DFT results

vacancy-ordered double perovskite Cs2PtCl6 (space group Fm-3m), -0.8% uniaxial strain along [110]; WC; mean atomic volume 28.7 A^3/atom [measured: unstrained Cs2PtCl6 (Fm-3m): volume 29.35 Å³/atom (diffraction)]
BaSr3Ce2O6 (space group C2); SevenNet-l3i5 (machine-learned potential); mean atomic volume 17.6 A^3/atom
CsCl-type yttrium monoantimonide; MS-PBEl; mean atomic volume 27.3 A^3/atom [measured: YSb (Fm-3m): volume 29.28 Å³/atom (diffraction)]
SrMg6Zn4 (space group P-6m2); DFT-PBEsol; mean atomic volume 20.8 A^3/atom
Ta4CoNi3Si4 (space group Pmm2); DFT-r2SCAN; mean atomic volume 15.0 A^3/atom
V2S5 (divanadium pentasulfide) (space group P21/m); r2SCAN+D3(BJ); mean atomic volume 20.0 A^3/atom
MgTe (space group P63/mmc), at 4 GPa; DFT-r2SCAN; mean atomic volume 29.2 A^3/atom [measured: MgTe (P63mc) at ambient pressure: volume 32.42 Å³/atom (diffraction)]
In3GeBi (space group P21/m); DFT-PBEsol; mean atomic volume 25.6 A^3/atom
CaTiSe3 (space group Pm-3m); DFT-PBEsol; mean atomic volume 23.9 A^3/atom
HfFeIr2Co2Ga2 (space group P-4m2); PET-OMat-S (machine-learned potential) (remark: doubtful: it relaxed to a cell whose proportions differ from the given one's by over 8%); mean atomic volume 14.0 A^3/atom
Ta6CN5 (space group Amm2); DFT-PBEsol; mean atomic volume 11.4 A^3/atom
CrB-type scandium monosilicide, at 2 GPa; CHGNet 0.3.0 (machine-learned potential); mean atomic volume 17.8 A^3/atom
C10H16N2O2 (space group P-1), at 1 GPa; HSE06+D3; mean atomic volume 7.6 A^3/atom [measured: C10H16N2O2 (P-1) at ambient pressure: volume 8.25 Å³/atom (150 K, diffraction)]
AuInTe2 (space group I-42d); DFT-r2SCAN; mean atomic volume 33.4 A^3/atom
RbErS2 (space group R-3m); DFT-r2SCAN; mean atomic volume 26.9 A^3/atom [measured: volume 26.67 Å³/atom (293 K, diffraction)]
ordered CdSe0.6Te0.4 (space group R-3m); DFT-r2SCAN; mean atomic volume 25.1 A^3/atom